Task: estimate the the study of a defect in HSE06 (with r2SCAN+rVV10's lattice and size correction) result for an interstitial F atom (F_i) in monoclinic Sn2Zn2SbP3 (space group C2).
Answer: donor ionisation energy EC − ED calculated with HSE06 1.04 eV, defect acceptor charge transition level (CTL) relative to EV from the HSE06 hybrid functional 0.09 eV and min(ET − EV, EC − ET) for the deepest defect level in HSE06 0.09 eV

Q: What does r2SCAN give for V40SiC16 (space group P1) (no spin)?
A: The enthalpy of formation is -0.4 eV per atom.

Q: What does r2SCAN+rVV10 give for rhombohedral V2KTe3 (space group R-3m)?
A: The volumetric mass density is 5.29 g/cm³, the E_hull (compound itself excluded from the hull) is 51 meV/atom, the E_coh per atom is 3.74 eV per atom and the D(EF) is 0.94 per eV per atom.

Q: What does HSE06 give for cubic WZnSrBaO6 (space group F-43m)?
A: The calculated direct band gap is 4.65 eV, the volumetric mass density is 7.29 g/cm³ and the E_hull (compound itself excluded from the hull) is 16 meV/atom.
In experiments on WZnSrBaO6 (Fm-3m), the band gap is 3.5 eV (powder, 295 K, diffuse reflectance).

Q: What does r2SCAN, averaged at 300 K, over all directions give for Al2GeO5 (space group Pnnm)?
A: The ⟨mh*⟩ is 3.22 m0.

Q: What does r2SCAN+rVV10 give for rhombohedral Mn3Li2I8 (space group R-3m)?
A: The proportion of the equilibrium particle surface occupied by the dominant facet type is 46 %, the equilibrium crystal shape (ECS) flatness is 2.13 and the elongation of the equilibrium crystal shape is 1.

Q: What does r2SCAN+rVV10 give for monoclinic CuBiTe (space group C2/m)?
A: The G is 11 GPa and the Young's modulus (Y) is 28 GPa.

Q: What does r2SCAN give for the (3 3 1) facet of cubic Mn2Lu2O7 (space group Fd-3m) (remark: may be polar)?
A: The surface energy is 1.6 J m⁻².

Task: estimate the r2SCAN+rVV10 result for AgZnGaS3 (space group Cm).
Answer: enthalpy of formation -0.7 eV per atom

Task: estimate the r2SCAN+rVV10 result for the (311) surface of MgB12 (space group Fm-3m) (remark: perhaps lowered by a distortion).
Answer: surface energy 2.8 J m⁻²

Task: estimate the r2SCAN+U result for triclinic V5Li3O10 (space group P-1).
Answer: bulk modulus B0 97 GPa

Task: estimate the r2SCAN result for orthorhombic Al2Mg4La (space group Cmmm).
Answer: bulk modulus B0 49 GPa

Q: What does r2SCAN give for Sc4TeS2 (space group R-3m) (remark: the magnetic order is undecided)?
A: The largest atomic magnetic moment is 0.06 μB, the spontaneous magnetization is 0.02 T, the absolute spin polarisation at the Fermi level is 50 % and the E(lowest non-FM order) − E(FM) is 2 meV per magnetic atom.

Q: What does RPBE give for the (10-10) facet of hexagonal SnZr3N2 (space group P63/mmc)?
A: The adsorption energy of intact N2 (RPBE) is -0.57 eV.

Q: What does r2SCAN give for the (1 0 1) facet of tetragonal GaPdZr4 (space group P4/mcc)?
A: The surface energy is 1.8 J m⁻².

Task: estimate the the study of adsorption in HSE06 (starting from r2SCAN's structures) result for the (11-20) facet of CuPt-ordered AlGaAs2 (space group R3m) (slab: large).
Answer: NH3 adsorption energy (HSE06) -1.53 eV

Task: estimate the r2SCAN result for Co5Ru11 (space group P4/mmm).
Answer: mean atomic volume 13 Å³ per atom

Q: What does HSE06 give for tetragonal MgAg2SiTe4 (space group I-42m)?
A: The calculated direct band gap is 1.42 eV and the calculated band gap in the presence of spin-orbit coupling is 1.20 eV.

Q: What does r2SCAN+rVV10 give for the (1 1 2) facet of tetragonal AgHf2 (space group I4/mcm)?
A: The work function φ is 4.1 eV.

Task: estimate the r2SCAN+rVV10 result for orthorhombic In2Ba5I2 (space group Cmce).
Answer: mean atomic volume 44 Å³ per atom

Q: What does r2SCAN give for an interstitial F atom (F_i) in orthorhombic copper manganese arsenide (space group Pnma) (remark: may include the filling of a band, with a doubt in its output)?
A: The interstitial fluorine binding energy is 1.85 eV.

Task: estimate the r2SCAN result for tetragonal GaAg2BSe4 (space group I-4).
Answer: high-frequency dielectric constant ε∞ (r2SCAN) 7.96

Task: estimate the r2SCAN, without spin-orbit coupling, at 300 K result for tetragonal Al4C2SeS (space group I-4).
Answer: electron effective mass for density of states calculations 0.33 m0 and DOS effective mass md* for holes 2.31 m0

Task: estimate the the study of a molecule's splitting in DFT (r2SCAN, on a path from the gas that only a learned potential relaxed) result for the (1 1 2) facet of monoclinic Zr5N2 (space group C2/c) (remark: on (112)).
Answer: activation barrier Ea for dissociative adsorption of H2(g) calculated with the r2SCAN functional 0 eV

Task: estimate the HSE06 result for orthorhombic Be2MgSe3 (space group Cmc21).
Answer: net magnetic moment μ 0.0 Bohr magnetons per atom

Q: What does r2SCAN+rVV10 give for the (1 1 0) facet of monoclinic ZrRb2Te3 (space group P21/c) (remark: perhaps lowered by a distortion)?
A: The surface energy is 0.3 J m⁻².

Task: estimate the HSE06 result for rhombohedral KCdN3O6 (space group R3).
Answer: calculated energy gap 4.1 eV

Task: estimate the PBEsol result for cubic Cu7Ge (space group Fm-3m).
Answer: bulk modulus B0 159 GPa

Q: What does r2SCAN give for orthorhombic PuCdO4 (space group Cmmm)?
A: The elongation of the equilibrium crystal shape is 1.25, the equilibrium crystal shape (ECS) flatness is 1.24, the proportion of the equilibrium particle surface occupied by the dominant facet type is 30 %, the weighted surface energy of the Wulff shape is 0.689 J m⁻², the formation energy of a 5 nm nanoparticle is -2.136 eV per atom and the sphericity of the equilibrium crystal shape is 0.89.

Task: estimate the HSE06 result for cubic LaAlO3 (space group Pm-3m).
Answer: calculated direct band gap 5.02 eV
In the lab, LaAlO3 (perovskite, R-3c) shows a band gap of 5.6 eV.

Q: What does r2SCAN give for Mg3PdAl4(HPO4)4(PO4)4·8H2O (space group P1)?
A: The bulk modulus B0 is 42 GPa.

Q: What does r2SCAN give for ScZrP (space group Pnma)?
A: The G is 68 GPa and the Young's modulus (Y) is 171 GPa.